Q: What does DFT (PBE) give for CrFe2B3 (Amm2)?
A: The calculated band gap E_g is 0.00 eV.

Q: What does r2SCAN+D3(BJ) give for ScHO₂ (P6₃/mmc, #194)?
A: The atomic volume is 10.0 Å3/atom.

Q: What does DFT (PBEsol) give for ReRu₃ (P6₃/mmc, #194) (+2.25% biaxial strain in the (10-10) plane)?
A: The lattice parameter c is 4.379 Å, the mass per unit volume is 14.50 g cm⁻³, the average distance from each atom to its closest neighbor is 2.685 Å, the distance from ruthenium to the closest atom in its first coordination shell is 2.683 Å, the longest Ru bond length in the first coordination shell is 2.783 Å and the perpendicular strain ε_⊥ along the (101̄0) normal is -1.391 %.

Q: What does DFT (PBEsol) give for MnFeCo₃Ni₃ (P4mm, #99) (+3% uniaxial strain along [001])?
A: The mean strain normal to the load axis is -0.928 %.

Q: What does SCAN give for an ultrathin sheet of Mn₂AsPS₆ (+1.5% biaxial strain in its plane)?
A: The calculated band gap E_g is 0.19 eV.

Q: What does DFT (PBE) give for ordered CdS₀.₈Se₀.₂ (R3m, #160)?
A: The hole effective mass m_h* harmonically averaged over directions is 0.320 m₀.

Task: estimate the DFT (PBEsol) result for Pb3ZrTi2O9 (Cmmm) (at 6 GPa).
Answer: electron effective mass 0.67 m₀

Q: What does hybrid DFT (HSE06) give for PdPt₃Se₃Te (Pm, #6)?
A: The calculated minimum direct energy gap is 0.338 eV.

Q: What does DFT (PBEsol) give for ordered Mg₀.₂₅Zn₀.₇₅O (Amm2, #38) (remark: without LO-TO splitting)?
A: The highest optical phonon frequency at Γ is 580 cm⁻¹.

Q: What does DFT (PBE) give for HoCo₉Hg₂ (P4/mbm, #127)?
A: The E_f is 0.07 eV per atom.

Task: estimate the DFT (PBE) result for rutile-type ZnF₂ (remark: doubtful: it includes the strain energy of another functional's geometry).
Answer: E_f -2.27 eV per atom
In experiments on it, the formation enthalpy is -764.4 kJ/mol (298 K, fluorine bomb calorimetry).

Q: What does DFT (PBEsol) give for LaCoO₃ (Imma, #74) (spins ferromagnetic)?
A: The net magnetization is 0.29 μ_B/atom.
In experiments on LaCoO3 (phase not stated), the saturation moment per atom is 0.14 μB (film, 10 K, epitaxially strained on LSAT(111)).

Task: estimate the DFT (PBEsol) result for Ti₂CN (P4/mmm, #123).
Answer: density of states within about 0.2 eV of the Fermi energy 0.308 states/eV per atom and average electron speed at the Fermi level 6.089 10⁵ m/s

Q: What does DFT (r2SCAN) give for MnSbO₃ (C2/c, #15) (spins alternating (100) planes)?
A: The calculated minimum direct energy gap is 1.056 eV.

Q: What does DFT (PBEsol) give for a sheet of WMoSe3Te?
A: The hole effective mass m_h* harmonically averaged over directions is 0.580 m₀.

Q: What does DFT (PBE) give for WC-type VN (P6̄m2, #187)?
A: The atomic volume is 8.6 Å3/atom.
In experiments on VN (Fm-3m), the volume is 8.77 Å³/atom (diffraction).

Q: What does DFT-LDA give for Ag6InSn (P4/mmm) (+1.5% biaxial strain in the (001) plane)?
A: The avg. in-plane stress (+ = tension) is 0.315 GPa.

Task: estimate the DFT (PBEsol) result for MoAl₁₂ (Im3̄, #204).
Answer: density of states within about 0.4 eV of the Fermi energy 0.321 states/eV per atom

Task: estimate the DFT (PBEsol) result for Sc₅InN₆ (C2/m, #12) (+0.5% biaxial strain in the (100) plane).
Answer: lattice parameter a 10.51 Å, b 3.203 Å, lattice parameter c 9.048 Å, mass per unit volume 5.118 g cm⁻³, average distance from each atom to its closest neighbor 2.219 Å and distance from scandium to the closest atom in its first coordination shell 2.194 Å

Task: estimate the DFT (PBE) result for B3 AlP.
Answer: atomic volume 21.2 Å3/atom

Task: estimate the PBE+D3(BJ) result for TiMoS2Se2 (P3m1) (remark: doubtful).
Answer: density of states within about 0.2 eV of the Fermi energy 0.216 states/eV per atom

Q: What does optB88-vdW give for SrGa2 (P6/mmm)?
A: The lowest optical phonon frequency at Γ (imaginary shown as negative) is 67.06 cm⁻¹.

Task: estimate the DFT (PBE) result for Cr₂Ni₆As₃ (Pmmn, #59).
Answer: calculated k-mesh bandgap (can be wider than the actual bandgap, values under 0.1 eV given as 0) 0.00 eV

Q: What does DFT (PBEsol) give for AgLiCaS₂ (I4̄m2, #119)?
A: The calculated minimum direct energy gap is 1.023 eV.